First-principles data

TASK predicts that CdZnSSe in P-4m2 has a theoretical smallest direct gap of 2.498 eV. Measurements on Cd0.5Zn0.5S0.5Se0.5 (wurtzite, P63mc) find a band gap of 2.43 eV (film, 300 K, optical transmission).
DSH predicts that Mg₂Cd₂HgSeTe₄ in Cm, #8 has a theoretical smallest direct gap of 2.005 eV.
HSE predicts that HfSnO4 in Cmmm (at 3 GPa) has a theoretical smallest direct gap of 4.280 eV.
HISS gives AsSe₂S₃F in P1, #1 a theoretical smallest direct gap of 2.208 eV.
HSE gives GaBAs₂ in R3m, #160 (biaxially strained by +1% in the (101̄0) plane) a theoretical smallest direct gap of 1.000 eV.
PBEsol+D3(BJ) gives ZnCdP₄ in Pc, #7 (+4.5% [010]/[001] shear strain) a theoretical smallest direct gap of 1.698 eV.
B3LYP predicts that BeZn3Te3S in Cm has a theoretical smallest direct gap of 2.845 eV.
HSE predicts that Mg2CdZn3Te6 in P3m1 (+0.8% biaxial strain in the (0001) plane) has a theoretical smallest direct gap of 2.049 eV.
HSE06+D3(BJ) predicts that PdSnSe₄ in C2/m, #12 has a theoretical smallest direct gap of 0.667 eV.
HISS gives In₃BAs₄ in Pmm2, #25 a theoretical smallest direct gap of 0.812 eV.
HSE predicts that InGa₄P₂As₃ in R3m, #160 (at 3 GPa) has a theoretical smallest direct gap of 1.659 eV.
TPSSh predicts that Ag₃AuSe₂ in R32, #155 has a theoretical smallest direct gap of 1.916 eV. Experiment gives Ag3AuSe2 (I4132) a band gap of 0.9 eV (powder, diffuse reflectance).